Calculated properties

r2SCAN run on Sr2CaPbS4 in P2/m, No. 10, neutral lead-on-calcium antisite, supercell of 32 atoms finished: theoretical max. energy gap near E_F = 2.769 eV, theoretical gap between the highest occupied and lowest unoccupied levels = 2.769 eV
HSE06 run on ordered AlP0.5As0.25Sb0.25 in I-4, No. 82, carbon substituting for phosphorus (site 1 of 2), sublattice concentration 1/8 finished: theoretical max. energy gap near E_F = 1.638 eV, theoretical gap between the highest occupied and lowest unoccupied levels = 0.000 eV
HSE06 run on SnGeO3 in P21/c, No. 14, aluminum substituting for germanium, sublattice concentration 1/8 finished: theoretical max. energy gap near E_F = 2.246 eV, theoretical gap between the highest occupied and lowest unoccupied levels = 0.270 eV, maximum spin magnetic moment on a single atom = 0.127 μ_B
SG4 run on Ti2PtNiSi2 in R3m, No. 160, yttrium substituting for titanium (10-fold site), sublattice concentration 1/8 finished: theoretical max. energy gap near E_F = 0.891 eV, theoretical gap between the highest occupied and lowest unoccupied levels = 0.000 eV
WC run on InGaZnO4 in R3m, No. 160 finished: theoretical max. energy gap near E_F = 1.199 eV, theoretical gap between the highest occupied and lowest unoccupied levels = 1.199 eV [experiment: InGaZnO4 (R-3m): band gap 3.5 eV (single crystal)]
r²SCAN+rVV10 run on YFBr2, Te substituting for Br in a sheet, 1 in 18 (remark: doubtful) finished: theoretical max. energy gap near E_F = 1.908 eV
RS-DDH run on ordered Cd0.125Zn0.875Se0.125Te0.875 in Pm, No. 6 finished: theoretical max. energy gap near E_F = 1.660 eV, theoretical gap between the highest occupied and lowest unoccupied levels = 1.660 eV
HSE06 run on Pb5SnTe6 in P-3m1, No. 164, bismuth substituting for lead (site 1 of 3), sublattice concentration 1/15 finished: theoretical max. energy gap near E_F = 0.893 eV, theoretical gap between the highest occupied and lowest unoccupied levels = 0.000 eV
HSE06 run on Ga3Al2BAs6 in P3m1, No. 156, neutral interstitial fluorine atom, supercell of 48 atoms (remark: doubtful: a missing or small moment may come from starting with too little spin, or none) finished: theoretical max. energy gap near E_F = 0.263 eV, theoretical gap between the highest occupied and lowest unoccupied levels = 0.000 eV, cell spin magnetic moment = 0.000 μ_B, maximum spin magnetic moment on a single atom = 0.000 μ_B
PBEsol run on ordered Cd0.75Hg0.25Te in P-4m2, No. 115 finished: theoretical max. energy gap near E_F = 0.241 eV, theoretical gap between the highest occupied and lowest unoccupied levels = 0.241 eV [experiment: Cd0.75Hg0.25Te (alloy, F-43m): optical gap 1.03 eV (film, electrodeposited, annealed at 300 C, optical absorption)]
HSE06 run on Ba2PI in R-3m finished: theoretical max. energy gap near E_F = 2.042 eV, theoretical gap between the highest occupied and lowest unoccupied levels = 2.042 eV
HSE06 run on ordered Cd0.75Zn0.25S in P-4m2, No. 115, indium substituting for cadmium (site 2 of 2), sublattice concentration 1/12 finished: theoretical max. energy gap near E_F = 1.994 eV, theoretical gap between the highest occupied and lowest unoccupied levels = 0.000 eV
WC run on ordered Hg0.25Zn0.75Te in Pmm2, No. 25 finished: theoretical max. energy gap near E_F = 0.656 eV, theoretical gap between the highest occupied and lowest unoccupied levels = 0.656 eV
N12-SX run on NaFe2BiO6 in R3, No. 146 finished: theoretical max. energy gap near E_F = 0.476 eV, theoretical gap between the highest occupied and lowest unoccupied levels = 0.476 eV, maximum spin magnetic moment on a single atom = 3.928 μ_B
HSE06 run on ordered Cd0.5Hg0.25Zn0.25Te in P-42m, No. 111 finished: theoretical max. energy gap near E_F = 1.221 eV, theoretical gap between the highest occupied and lowest unoccupied levels = 1.221 eV
vdW-DF-cx run on half-Heusler TiRhSb, tantalum substituting for titanium, sublattice concentration 1/8 finished: theoretical max. energy gap near E_F = 0.795 eV, theoretical gap between the highest occupied and lowest unoccupied levels = 0.000 eV
HSE12s run on chalcopyrite CuInS2 in I-42d, No. 122, antimony substituting for copper, sublattice concentration 1/8 finished: theoretical max. energy gap near E_F = 1.029 eV, theoretical gap between the highest occupied and lowest unoccupied levels = 1.029 eV [experiment: undoped CuInS2 (chalcopyrite, I-42d): band gap 1.53 eV (single crystal, 300 K, spectroscopic ellipsometry)]
HSE06 run on Sr4PbS5 in I4/mmm, No. 139, antimony substituting for sulfur (next to 6 Sr), sublattice concentration 1/25 (remark: doubtful: the run may have ended in a false, metastable or unconverged electronic or spin state) finished: theoretical max. energy gap near E_F = 1.389 eV, theoretical gap between the highest occupied and lowest unoccupied levels = 0.000 eV
r2SCAN run on Y2Sc5InN8 in C2/m, Hf substituting for Y, 1 in 6 finished: theoretical max. energy gap near E_F = 0.771 eV, theoretical gap between the highest occupied and lowest unoccupied levels = 0.000 eV
HSE06 run on scheelite-type CaWO4 finished: theoretical max. energy gap near E_F = 5.593 eV, theoretical gap between the highest occupied and lowest unoccupied levels = 5.593 eV
LDA run on MgY2ZrO6 in P21/c, No. 14, neutral vacancy on the oxygen sublattice (site 3 of 3), supercell of 40 atoms finished: theoretical max. energy gap near E_F = 3.062 eV, theoretical gap between the highest occupied and lowest unoccupied levels = 1.177 eV
PBE0 run on CsRbHgTe in F-43m, No. 216, neutral cesium-on-rubidium antisite, supercell of 32 atoms finished: theoretical max. energy gap near E_F = 3.039 eV, theoretical gap between the highest occupied and lowest unoccupied levels = 3.039 eV
HSE06 run on MnCl2Br2 in P-1, No. 2 finished: theoretical max. energy gap near E_F = 1.155 eV, theoretical gap between the highest occupied and lowest unoccupied levels = 1.155 eV, maximum spin magnetic moment on a single atom = 3.470 μ_B
HSE06 run on GaAl5PAs5 in Pmm2, Sb substituting for P, 1 in 4 finished: theoretical max. energy gap near E_F = 2.000 eV, theoretical gap between the highest occupied and lowest unoccupied levels = 2.000 eV